DFT results

With PBE, we obtain for GeSiO₄ in No. 5 a calculated Eg^dir of 3.927 eV. With PBEsol, we obtain for Ga3PAs2 in P3m1 a bulk elastic modulus of 74 GPa. With PBEsol, we obtain for naquite (FeSi) a lowest q = 0 optical phonon frequency ν_opt (minus sign if imaginary) of 210.6 cm-1. Calculations on HfV₂O₆ in No. 21 (under biaxial strain of -3% in the (100) plane, other dimensions fixed) with vdW-DF-C09 yield a density of states N(E) averaged over approximately EF ± 0.2 eV of 0.258 states/eV per atom, a spin polarization around the Fermi energy of 85.89 % and a largest on-site spin moment of 0.903 μ_B. Calculations on InGa₃S₄ in No. 156 with LDA (remark: doubtful: it includes the strain energy of another functional's geometry) yield an enthalpy of formation of -0.72 eV per atom. Calculations on CaZn₂ in No. 74 (under 2 GPa pressure) with PBEsol yield an average volume per atom of 19.4 Å^3/atom. Calculations on bulk Janus 3R-MoSSe (+2% uniaxial deformation along [11-20]) with SevenNet-l3i5+D3(BJ) (machine-learned potential) yield an average volume per atom of 18.4 Å^3/atom. Calculations on NbMoN₂ in No. 187 (under 10 GPa pressure) with PBE yield an average volume per atom of 10.2 Å^3/atom. Calculations on a 2D sheet of In₄Se₃S (biaxial in-plane strain ε = +2.4%) with PBE (remark: doubtful) yield a hole eff. mass (directional harmonic avg.) of 2.170 m₀. With PBEsol, we obtain for InAg₇O₄ in No. 10 a calculated Eg^dir of 0.877 eV. Experimentally, SrFeO2 (P4/mmm) has an ordered moment of 3.6 μB (for Fe, at 10 K, by neutron diffraction, on a powder). With optB88-vdW, we obtain for infinite-layer SrFeO₂ (antiferromagnetic order between adjacent (110) planes) a density of states N(E) averaged over approximately EF ± 0.4 eV of 0.391 states/eV per atom, a largest on-site spin moment of 3.296 μ_B and an energy difference E − E(FM start) of 100.2 meV per Fe atom. Experiment gives unstrained ZnTe (cubic, F-43m) a static permittivity of 10.4 (300 K). Calculations on zinc blende ZnTe (-4.5% uniaxial deformation along [110]) with PBE (remark: doubtful) yield an εs of 11.8. Calculations on MgCd₂S₃ in No. 71 with MACE-MPA-0 (machine-learned potential) yield an average volume per atom of 19.9 Å^3/atom. Calculations on Mg₂PdZn in No. 123 (-2% uniaxial deformation along [110]) with PBEsol yield a lowest q = 0 optical phonon frequency ν_opt (minus sign if imaginary) of 104.2 cm-1. With PET-OMat-S (machine-learned potential), we obtain for Hf₂ZrCrC₄ in No. 12 a bulk elastic modulus of 221 GPa. With PBEsol, we obtain for CsRbOs4O12 in I-4m2 (-1% biaxial strain in the (001) plane) (remark: doubtful: the cells may differ in a second way, such as a distortion that only some of them made, so their differences needn't come from the stated change) a longest O bond length in the first coordination shell of 1.921 angstrom.